Computed values

compound	symmetry	system	theory	remark	calculated band gap [eV]	expt.
V3Mo3Sb2	R32	-	PBEsol+DMFT	-	0.00	-
YNi4Ga2Al(11-20) slab	R-3m	film thickness 6.0 Å	HSE06	-	0.00	-
V8AlGe2	C2/m	-	HISS	-	0.00	-
PtAg2(10-11) slab	P-3m1	film thickness 11.4 Å	HSE06	-	0.00	-
Ti4In	-	(010) thin film, t_film ≈ 8 Å, surface ∥ parent {001}_tet, Tl replacing the outermost In	WC	-	0.00	-
V2Ir3Al(110) slab	P4/mmm	film thickness 5.9 Å	HSEsol+SOC	-	0.00	-
CsRbAuP	Ama2	-	r²SCAN	-	1.19	-
Zr6IrSb2	P-62m	-	r²SCAN	-	0.00	-
CdZn2STe2(010) slab	Imm2	film thickness 12.8 Å	PBEsol	-	1.02	-
In3Ga2P5	Imm2	-	r²SCAN	-	1.32	-
ScRu2CP	Cmcm	-	vdW-DF2	-	0.00	-
perite PbBiO2Cl(110) slab	-	film thickness 10.2 Å	OFR2	-	2.45	PbBiO2Cl (Cmcm): optical gap = 2.45 eV (at an unstated temperature, by diffuse reflectance, on a powder)
BaPdSbO6(11-20) slab	P312	film thickness 5.3 Å	PBEsol+DMFT	-	0.00	-
In4GaP2As3(100) slab	C2	film thickness 9.3 Å	HISS	-	1.60	-
K4MgCdSn2(11-20) slab	P-6m2	film thickness 10.4 Å	PBEsol	-	0.18	-
Ti2Pt3Cu3	R32	(10-10) surface, 6.1 Å film	HSE06	-	0.00	-
MgLa2NbO6	R-3	(11-20) surface, 11.4 Å film	HSE06	-	1.20	-
Ag2Cr2SiS6(010) slab	C2/m	film thickness 5.1 Å	HSE12	not the ground state	0.81	-
Pd3CuO	Pm-3m	-	LDA+U	-	0.00	-
Mg6ZnHgSe6Te2	Cm	-	LDA	-	1.17	-
CrB-type YGe(100) slab	-	film thickness 4.2 Å	PBEsol	-	0.00	bulk YGe (Cmcm): band gap = 0 eV (metallic, no gap)
WCrFeAl(110) slab	F-43m	film thickness 6.2 Å	r²SCAN	-	0.00	-
SrFe2P2(101) slab	I4/mmm	film thickness 7.1 Å	PBEsol+DMFT	-	0.00	bulk SrFe2P2 (I4/mmm): band gap = 0 eV (a metal, no gap)
MgLaPd2(10-10) slab	R-3m	film thickness 7.8 Å	PBEsol	-	0.00	-